AM05 predicts that SiGe3C4 [P-43m] (+2% uniaxial strain along [001], other dimensions held) has a hole mass (harmonic mean over directions) of 0.466 m_e.

GGA-PBEsol predicts that ordered Cd0.5Zn0.5O [P3m1, no. 156] has a volume of 13.9 Å³ per atom.

GGA-PBE predicts that TlInP2 [R3m, no. 160] has a lowest optical phonon at the zone centre (negative if imaginary) of 43.15 cm⁻¹.

GGA-PBEsol gives BaTiO3 [Amm2, no. 38] a lowest optical phonon at the zone centre (negative if imaginary) of -73.70 cm⁻¹, a mean electronic relative permittivity of 6.135 and a long-wavelength refractive index (mean over directions) of 2.477. In experiments on it, the refractive index is 2.395 (orthorhombic, at 589 nm, least principal value). In experiments on BaTiO3 (tetragonal perovskite, P4mm), the electronic permittivity is 5.3 (single crystal, ellipsometry).

GW (G₀W₀@PBE) predicts that SiGe [P3m1] has a calculated smallest direct gap of 1.339 eV.

PBE0 predicts that LaYO3 [P-3m1, no. 164] has a calculated band gap of 5.91 eV.

WC predicts that rutile TiO2 [P42/mnm, no. 136] (+2.25% biaxial strain in the (001) plane) has an energy relative to the unstrained cell of 11.68 meV/atom and a mean in-plane stress, positive in tension of 7.758 GPa.

PET-OMAD-S (machine-learned potential) gives AlSn2N [P63/mmc, no. 194] a shear modulus (Hill average) of 23.66 GPa, a Young's modulus (Hill average) of 63.38 GPa, an elastic constant C11 of 110.2 GPa, an elastic constant C12 of 51.14 GPa, an elastic constant C13 of 48.90 GPa and an elastic constant C33 of 80.67 GPa.

RPBE+D3 gives ordered In0.5Al0.5N [P3m1, no. 156] (-0.5% biaxial strain in the (0001) plane) a mean electron effective mass of 0.16 electron masses.

PET-OMat-S+D3(BJ) (machine-learned potential) gives ordered SnS0.6Se1.4 [Cm, no. 8] (+1.6% biaxial strain in the (010) plane) an energy relative to the unstrained cell of 2.842 meV/atom and a mean in-plane stress, positive in tension of 1.126 GPa.

GGA-PBE gives CuGaSi [P42/mmc, no. 131] (remark: doubtful) a density of states within about 0.4 eV of the Fermi level of 0.319 states/eV per atom.

PET-OMat-S (machine-learned potential) predicts that TaTi3Ge4Si4 [C2, no. 5] (remark: without LO-TO splitting) has a highest zone-center phonon frequency of 387 cm⁻¹.